First-principles data

According to DFT (r2SCAN), an O atom (bonded to 3 In and 1 Zn; 2.84 Å from the defect) at interstitial H (charge -1; as a hydroxyl; nearest metals In at 2.6 Å, Ga at 2.7 Å, In at 2.7 Å, In at 3.1 Å and Zn at 3.2 Å) in amorphous indium gallium zinc oxide with an atomic ratio of In:Ga:Zn = 10:1:1 (remark: such values missed their lab check; a learned potential made the glass; metals trap two of the electrons, and in HSE06 such forms are almost never as stable as charge +1; includes a lasting rearrangement of the glass) has a quadrupole coupling C_Q of ¹⁷O of -2.16 MHz and a field-gradient asymmetry η of 0.72.
According to B3LYP-D4/C-PCM, Si-Si bond cleavage in SiF3-Si(SiH3)3 (a cluster model of silicon) by OH⁻ in aqueous solution (3 extra explicit H2O, [etchant] = 1 M, associative pathway) (remark: this method missed its lab check) has a Gibbs energy rise at 25 °C (between the two points that set ωB97M-V's barrier) of 45.2 kJ/mol.
According to optB88-vdW//rev-vdW-DF2, SiBr* → Br* + Si* on Si-precovered Mo(110) (14.3 Si atoms/nm²) (simulation cell of 1.12 nm² in the surface plane) (remark: the same calculation in rev-vdW-DF2 missed its lab check on clean surfaces' barriers; the surface itself rearranges; the layer rearranges into a higher form than its reference, and a lower one may exist; a lower path, on which other bonds change too, may exist) has a reverse activation barrier from the separately adsorbed products of 0.87 eV.
At the hybrid DFT (HSE06) level, a Ga atom (bonded to 3 O at 1.81 to 1.90 Å and 1 N at 2.03 Å; 5.4 Å from the defect's centre; 1.2 Å into the amorphous SiO2 from the interface at the N face (000-1) of GaN) at interstitial H (charge +1; 2.4 Å into the amorphous SiO2 from the interface at the N face (000-1) of GaN) in a stack of SiO2 on the polar faces of GaN (remark: one small model of the interface) shows an intrinsic-atomic-orbital (IAO) charge of Ga (ground state) of 1.16 e.
According to RPBE-D3//r2SCAN+rVV10, pyrrole adsorbed on Si0.5Ge0.5(100)-(2×1), with one H on each dimer atom (associative (non-dissociative) adsorption at 0.82 nm⁻²) (remark: not checked against measurements; one random arrangement of the alloy) has an adsorption energy (negative if bound) of -0.32 eV.
At the r2SCAN-D4//ωB97X-D3(BJ) level, the gas-phase dissociation V(O)H → VH + O (remark: not checked against measurements) shows a bond dissociation energy at 0 K of 6.46 eV.
According to RPA+rSE@PBEsol//r2SCAN+rVV10, SiMe3(OMe) adsorbed on bare Si(100), with buckled dimers (p(2×2)) (associative (non-dissociative) adsorption at 0.85 nm⁻²) (remark: not checked against measurements; at best metastable, as a reacted form is lower in r2SCAN+rVV10) has an adsorption energy (negative if bound) of -1.30 eV.
According to r2SCAN on r2SCAN+rVV10 geometries, an isolated slab with 6 metal-atom layers built from bulk P42/nmc ZrO2 in the (110) orientation (planes indexed using lattice constants 3.6, 3.6, 5.2 Å, after adsorption of 3 H2O on each face of the 26 Å² cell) (remark: not checked against measurements) has an energy relative to the bulk monoclinic (P21/c) phase and free H2O at 0 K of -78.3 meV per cation and an energy of the crystal that it was cut from relative to the bulk monoclinic (P21/c) phase of 79.8 meV per cation.
At the a collision-limit estimate on ωB97M(2)//PBE0-D3(BJ) level, the gas-phase reaction Zn(CF3)Cl → ZnCl + CF3 (remark: not checked against measurements) shows a log10 of an upper bound on the high-pressure rate constant in s⁻¹ (200 °C) of -14.7, a log10 of an upper bound on the high-pressure rate constant in s⁻¹ (300 °C) of -9.0 and a log10 of an upper bound on the high-pressure rate constant in s⁻¹ (400 °C) of -4.9.
According to HSE06-D3(BJ)//r2SCAN+rVV10, the reaction Hf(acac)2* + F* + Sn(acac)2(g) → Hf(acac)3* + SnF(acac)(g) at a top Hf atom (originally bonded to already come out onto the surface, 6.3 Å from its site, and has 6 F) on fluorinated monoclinic HfO2(-111), with 18.3 F per nm² (in a rebuilt form of the surface, 1.31 nm² cell) (remark: not checked against measurements; crowded by its periodic images; the surface has many rebuilt forms, and lower ones may exist; the surface is metastable, as it has a lower form) has a reaction energy of the ligand's uptake of -0.38 eV.
According to HSE06 on r2SCAN geometries, an O atom (bonded to 1 In and 3 Zn; 3.32 Å from the defect) at interstitial H (charge +1; as a hydroxyl; nearest metals In at 2.6 Å, In at 2.6 Å, Zn at 2.8 Å, Ga at 3.0 Å and Ga at 3.0 Å) in a-InGaZnO4 at a low density of 5.53 g/cm³ (remark: such values missed their lab check; a learned potential made the glass) has a quadrupole coupling C_Q of ¹⁷O of 3.21 MHz.
At the r2SCAN+rVV10 level, Cr(CO)6 adsorbate on a fluorinated α-Al2O3(0001) slab, 15.3 bridging F atoms/nm² (associative (non-dissociative) adsorption at 0.73 nm⁻²) shows a shortest nonbonded distance from adsorbate O to surface Al of 3.37 Å.
According to transition-state theory with Eckart tunneling on PBE0-D3(BJ)//ωB97X-D3(BJ), the protolytic elimination of CH4 from Zn(CH3)2 + HCOOH to form Zn(HCOO)(CH3) in the gas phase (remark: the same calculation in ωB97M-V missed its lab check on rates) has a log10 of the rate constant in cm³ molecule⁻¹ s⁻¹ (100 °C, high-pressure limit) of -13.9, a log10 of the rate constant in cm³ molecule⁻¹ s⁻¹ (200 °C, high-pressure limit) of -13.9, a log10 of the rate constant in cm³ molecule⁻¹ s⁻¹ (300 °C, high-pressure limit) of -13.9 and a log10 of the rate constant in cm³ molecule⁻¹ s⁻¹ (400 °C, high-pressure limit) of -13.9.
According to ωB97M(2)//PBE0-D3(BJ), the gas-phase reaction BH2(NiPr2) → BH2 + NiPr2 (remark: not checked against measurements) has a bond dissociation enthalpy at 298 K of 552.0 kJ/mol.
At the hybrid DFT (HSE06) level, interstitial H near the interface of HfO2 on In-terminated InP(001) (0.1 Å into the amorphous HfO2 from interface 2, the lower cation-terminated (001) face of InP against HfO2, bonded to 1 O at charge +1, bonded to 1 O at charge -1) (remark: one site in one model) shows a net spin moment (charge state +1) of 0.00 μB, a length of the H atom's shortest bond, to O (charge state +1) of 0.966 Å and an intrinsic atomic orbital (IAO) charge of the H atom (charge state +1) of 0.37 e.
According to r2SCAN+rVV10, a surface O atom (bonded to H and Si, and to Al of the adsorbate; 3.3 Å below the adsorbate-free surface's top heavy atom) beside intact adsorbed AlCl3 on (101) face of alpha-cristobalite SiO2 with 2.4 O-bound trimethylsilyl groups and 2.4 OH groups per square nanometre (adsorbed at a surface density of 0.61 × 10¹⁴ per cm²) (remark: one of several forms of this termination) has a bond length O-H of 0.97 Å, a bond length O-Si of 1.71 Å and a bond length O-Al (to the adsorbate) of 1.89 Å.
According to LAK with a full core hole on r2SCAN geometries, an O atom (neighbours In at 2.04 Å (which has 5 O), In at 2.12 Å (6 O), In at 2.13 Å (5 O); 2.6 Å from the defect) at an O vacancy (charge +2; the missing O was bonded to 4 In; nearest metals In at 2.3 Å, In at 2.5 Å, In at 2.5 Å, In at 2.6 Å and In at 3.1 Å) in amorphous form of In2O3 (spectral broadening 1 eV, measured ZnO peak used as the energy calibration standard) (remark: not checked against measurements; a learned potential made the glass) has a peak cross-section of the O K-edge absorption (1st of 3 peaks) of 1.00 Mb, a peak cross-section of the O K-edge absorption (2nd of 3 peaks) of 0.75 Mb and a peak cross-section of the O K-edge absorption (3rd of 3 peaks) of 0.41 Mb.
According to optB86b-vdW on r2SCAN geometries, Au(Co) in CoSi2 (cobalt disilicide) (Fm-3m, no. 225) (chemical potentials bounded by the elemental phases or spontaneous vacancy formation, competing compounds not considered) (remark: not checked against measurements) has a solution energy (Co-rich, Au from bulk Au) of 1.99 eV and a solution energy (Si-rich, Au from bulk Au) of 0.65 eV.
At the transition-state theory on r2SCAN+rVV10 level, the etch step CH3F(g) → CH3 (on 1 Al and 2 Ni) + F (on 1 Al) (CH3F breaking its C-F bond) on clean NiAl(110) surface (lateral cell area of 0.92 nm²) (remark: not checked against measurements) shows a log10 of the rate of crossing the barrier in s⁻¹ (from the gas at 1 Torr, per free site, 25 °C) of -3.8, a log10 of the rate of crossing the barrier in s⁻¹ (from the gas at 1 Torr, per free site, 250 °C) of -0.6, a log10 of the rate of crossing the barrier in s⁻¹ (from the gas at 1 Torr, per free site, 600 °C) of 1.4, a log10 of the rate constant of crossing the barrier in s⁻¹ (from the adsorbed state, 25 °C) of 1.9, a log10 of the rate constant of crossing the barrier in s⁻¹ (from the adsorbed state, 250 °C) of 6.9 and a log10 of the rate constant of crossing the barrier in s⁻¹ (from the adsorbed state, 600 °C) of 9.6.
At the rev-vdW-DF2 level, AlCl3(ads) on clean Pd(111) (associative (non-dissociative) adsorption at 0.95 nm⁻²) shows a shortest bond from adsorbate Al to surface Pd of 2.55 Å.
In the lab, LiIr (P-6m2) shows a = 2.65, c = 4.399 Å (hexagonal, isostructural to LiRh (P-6m2), powder XRD). At the DFT (PBEsol) level, LiIr (P-6m2) shows a lattice constant a of 2.637 Å and a lattice constant c of 4.3625 Å.
At the r2SCAN + Landauer transport level, boron incorporated interstitially at the boundary between (011) twins in the C54 phase of TiSi2 (3.53 solute atoms per nm², with a the shortest axis and c the longest) (remark: this method missed its lab check on pure metals' clean boundaries; may not be converged) shows a specific resistance added to the clean boundary's of 1.12 fΩ m², a specific resistance of 1.94 fΩ m², a mean electron reflection probability of 54.3 % and a Landauer conductance per area of 0.2793 ×10¹⁵ S/m².
At the PBEsol on rescaled r2SCAN geometries (VASP) level, Y_Al at the (111) intrinsic stacking fault in AlP (aluminum phosphide) (F-43m, no. 216) (defect charge 0, its bulk site taken as zero) (remark: not checked against measurements) shows a site energy (0.4 Å from the fault's middle towards the cation face, in hexagonal stacking) of -0.137 eV and a site energy (2.8 Å from the fault's middle towards the anion face, in hexagonal stacking) of -0.032 eV.
According to CCSD(T)//ωB97X-D3(BJ), the gas-phase dissociative electron attachment e⁻ + Si(NH2)(NMe2) → Si(NMe2) + NH2⁻ (remark: not checked against measurements) has a thermochemical threshold energy at 0 K of 3.46 eV.
At the RPBE level, GeH4(ads) on clean Ru(0001) (coverage 0.99 per nm², reacted: split into GeH (on Ru) and 3 × H (on Ru), 3 Ge-H bonds opened) (remark: the same calculation in r2SCAN+rVV10 missed its lab check) shows a reactive adsorption energy from the gas (negative if exothermic) of -2.96 eV.
At the ωB97M(2)//PBE0-D3(BJ) level, the gas-phase reaction Nb(NMe2)5 + HF → NbF(NMe2)4 + HNMe2 (remark: not checked against measurements; the reactants first form a complex; the barrier from the reactants' complex may be much higher) shows an activation enthalpy at 298 K (one step, from separated reactants) of -43.1 kJ/mol.
At the HSE06//r2SCAN+rVV10 level, an isolated Rh adatom on the bare GaN(10-10) surface (remark: the same calculation in r2SCAN+rVV10 missed its lab check on barriers) shows a hopping diffusion barrier in the easiest direction of 0.017 eV and a hopping diffusion barrier in the second easiest direction of 0.954 eV.
At the PBEsol (partly with r2SCAN force constants) + T-matrix and Boltzmann transport level, P on O's site in wurtzite ZnO (P63mc) (charge -1, no free-carrier scattering, 1e20 defects/cm³, 300 K, relaxation-time approximation) (remark: the same calculation in r2SCAN missed its lab check on dopants that give free carriers; the defect's scattering is probably a little low; the change in the bonds probably reaches beyond the atoms calculated) shows a phonon frequency (below which 50% of the heat is carried) of 1.8 THz and a phonon mean free path (below which 50% of the heat is carried) of 110 nm.
According to r2SCAN-D4//ωB97X-D3(BJ), the gas-phase DEA reaction HNO3 + e⁻ → HONO + O⁻ (parent molecule: nitric acid) (remark: not checked against measurements) has a thermochemical threshold energy at 0 K of 2.01 eV.
At the PBE0-D3(BJ)//ωB97X-D3(BJ) level, the gas-phase oxidative addition Rh(C2H4)Cp + NH3 → RhH(C2H4)(NH2)Cp (remark: the same calculation in ωB97M-V missed its lab check on activation energies) shows an activation enthalpy at 298 K (from separated reactants, singlet path) of 23.2 kJ/mol.
At the RPBE//r2SCAN+rVV10 level, the reaction N-H* + AlMe2(OiPr) → N-AlMe2* + iPrOH (first ligand exchange) on β-Si3N4(0001) with 6.0 NH2 and 6.0 NH per nm² (1.50 nm² cell) (remark: not checked against measurements) shows an adsorption energy before reaction (negative if bound) of -0.41 eV, a reaction energy (from the separated reactants to the separated products) of 0.56 eV, a reaction energy (from the separated reactants to the separated products, at the best site found) of 0.76 eV, a reaction energy (from the separated reactants to the adsorbed products, before desorption) of 0.24 eV and a desorption energy of the gaseous product of 0.32 eV.
According to rev-vdW-DF2//r2SCAN+rVV10, the removal of one surface atom as GeF(g) on Ge(100)-p(2×2) + 0.8 HF/nm², adsorbed on the bare buckled-dimer surface (lateral cell area of 1.28 nm²) (remark: not checked against measurements; an upper bound) has a removal energy (at the easiest site found, with any ligands taken from the surface) of 3.83 eV.